Calculated properties

Sr2HfSnO6 (space group No. 123) | RPBE (remark: doubtful) | direction-averaged hole mass mh (harmonic mean) 1.176 mₑ
SrPbAsBr (space group No. 25) | PBE+D3(BJ) | lowest optical-branch frequency at the BZ center (negative for an imaginary mode) -30.21 cm-1
PbZrO2Se (space group No. 99), (100) in-plane biaxial strain of +2% | GW (G0W0 from PBE) | calculated band-gap energy 2.92 eV
VTi3Si4 (space group No. 6) | PET-MAD-S 1.6 (machine-learned potential) | lowest optical-branch frequency at the BZ center (negative for an imaginary mode) 170.0 cm-1
In2AlAs2Sb (space group No. 119) | PBEsol | calculated band-gap energy 0.00 eV
Ru2PtNi (space group No. 156) | r2SCAN | lattice constant a 2.709 Å | c 8.436 Å | ρ 14.12 g/cm3 | average nearest-neighbor distance ⟨dNN⟩ 2.564 Å | shortest Pt–neighbor distance in the first coordination shell 2.638 Å | distance from platinum to the furthest atom in its first coordination sphere 2.773 Å
InGa5P3As3 (space group No. 6) | PBEsol | lattice constant a 6.883 Å | unit cell dimension b 3.975 Å | c 9.738 Å | ρ 4.868 g/cm3 | average nearest-neighbor distance ⟨dNN⟩ 2.391 Å | angle β between the conventional lattice vectors a and c 90.07 °
TiVC2 (space group No. 166) | PBE | density of states within about 0.2 eV of the Fermi energy 0.428 states/eV per atom | average Fermi velocity 4.005 10⁵ m/s
ordered K0.5Na1.5Ga3 (space group No. 107), external pressure of 1.5 GPa | r2SCAN | volumetric change -4.402 %
ordered Sn0.5Si0.5C (space group No. 156), (0001) in-plane biaxial strain of -2.25% | LDA | E_strained − E_unstrained 19.23 meV atom⁻¹ | mean in-plane stress σ∥ (positive = tensile) -11.36 GPa
WCrS2Se2 (space group P3m1) | rev-vdW-DF2 | formation energy from the elements -0.69 eV atom⁻¹
HfMo2Si2 (space group No. 139) | PET-OMat-S (machine-learned potential) | lowest optical-branch frequency at the BZ center (negative for an imaginary mode) 86.36 cm-1
GeSSe, 2D sheet, lattice parameters set to SnSSe values | HSEsol | calculated band-gap energy 1.13 eV
CoPdGe (space group No. 129) | PBEsol | volume per atom 13.2 A^3/atom
R8 Si, external pressure of 2.5 GPa | Tersoff (force field) (remark: doubtful: it relaxed to a cell whose proportions differ from the given one's by over 8%) | volume per atom 17.7 A^3/atom; vs observed: Si (Fd-3m) at ambient pressure: volume 20.02 Å³/atom (298 K, diffraction)
TiRu3O8 (space group P2/m) | SevenNet-l3i5 (machine-learned potential) | bulk modulus B 234 GPa
SnGe2C (space group P3m1) | r2SCAN+rVV10 | lattice constant a 3.184 Å | c 8.340 Å | ρ 6.258 g/cm3 | average nearest-neighbor distance ⟨dNN⟩ 2.179 Å
La2SnN2S2 (space group P-6m2) | LAK (remark: doubtful: it includes the strain energy of another functional's geometry) | formation energy from the elements -0.99 eV atom⁻¹
ordered InAl0.5Ga0.5O3 (space group No. 146), (0001) in-plane biaxial strain of +1.2% | PBE | volume per atom 11.4 A^3/atom
PbGeSi14 (space group No. 115) | GFN1-xTB (tight binding) | lowest optical-branch frequency at the BZ center (negative for an imaginary mode) 54.76 cm-1
PbTaO3Se (space group No. 38) | PBEsol | calculated band-gap energy 0.00 eV
CaPbTi2O6 (space group No. 25) | MACE-MPA-0 (machine-learned potential) (remark: doubtful: it relaxed to a cell whose proportions differ from the given one's by over 8%) | volume per atom 13.8 A^3/atom
Sc2Si2O7 (space group No. 12), lattice parameters set to Lu2Si2O7 values | PBE | calculated band-gap energy 3.87 eV
alpha-Ti (space group P63/mmc) | PBE | ab-plane ρ × λ 12.75 10⁻¹⁶ Ω m² | out-of-plane (c-axis) ρλ product 10.27 10⁻¹⁶ Ω m²